Calculated properties

Formula & Space group & System & Theory & Remark & Result & experimental value \\
\hline
GaAl4P5 & I-4 & (100) surface, 4.4 Å film & PBEsol & - & E$_{vac}$ − E$_{VBM}$ 5.60 eV & - \\
anatase-type SnO$_2$ (001) surface & I4$_1$/amd & 5.2 Å slab & LAK & - & E$_{vac}$ − E$_{CBM}$ 6.58 eV & SnO2 (P42/mnm): electron affinity = 4.9 eV \\
trigonal ZnCdO$_2$ & P3m1 & Cd$_{\mathrm{Zn}}$ (q = 0) defect (site 2 of 2), 32 atoms per supercell, pure elements as reference & PBEsol+D3 & doubtful: it includes the strain energy of another functional's geometry & formation energy 0.67 eV & - \\
vacancy-ordered double perovskite SnRb$_2$Cl$_6$ & Fm$\bar{3}$m & - & PBEsol & - & calculated band gap 2.45 eV & optical gap = 4.42 eV (powder, diffuse reflectance) \\
rock salt TiN (110) surface & Fm$\bar{3}$m & 6.0 Å slab & PBEsol & - & WF 3.33 eV & TiN (Fm-3m): work function = 4.5 eV \\
tetragonal KNaCl$_2$ & P4/mmm & V$_{\mathrm{Na}}$ (q = 0) defect, 32 atoms per supercell, pure elements as reference & PET-OMat-S+D3(BJ) (machine-learned potential) & - & formation energy 3.33 eV & - \\
cubic SnZr$_3$C$_4$ & P$\bar{4}$3m & - & PBE & - & average volume per atom 16.6 A^3/atom & - \\
GaAlTeSe & - & two-dimensional (2D) nanosheet & r2SCAN & doubtful & E$_{vac}$ − E$_{VBM}$ 5.56 eV & - \\